DFT results

formula  symmetry  case  functional  result  observed
Rb2MnMoBr6  P2/c  -  r²SCAN+U+rVV10  volume 32 Å³/atom  -
Cu1 K1 Se1  P4/nmm  no spin  r2SCAN  theoretical band gap 0.7 eV  -
Si2AsH7  Cmc21  -  r²SCAN+D4  lattice energy 45.3 kJ/mol  -
Al2 Po4 Ra1  Cccm  -  r²SCAN+rVV10  formation energy -0.8 eV/atom  -
La2 Lu4 O9  C2/m  -  r2SCAN  formation energy -3.7 eV/atom  -
nickel hexacyanoplatinate  Fm-3m  -  r2SCAN  formation energy 0.3 eV/atom  -
B4 Ti1 V1  P6/mmm  -  r2SCAN  bulk modulus 278 GPa  -
Be2 O7 Rb2 Si2  Pnn2  -  r2SCAN  net magnetic moment 0.0 μB/atom  -
Bi1 Cl6 Na1 Pb1  P-6  -  r²SCAN+rVV10  net magnetic moment 0.0 μB/atom  -
Lu5Os3Ir8B2  P3m1  -  r2SCAN  density 17.35 g/cm³; energy above competing phases 73 meV/atom; cohesive energy 7.09 eV/atom; states at Fermi level 0.60 per eV per atom  -
BiFeO3  C2/c  -  r2SCAN  volume 16 Å³/atom  BiFeO3 (R3c): volume = 12.48 Å³/atom (diffraction)
Hf1 O8 W3  P3m1  -  r2SCAN  formation energy -2.5 eV/atom  -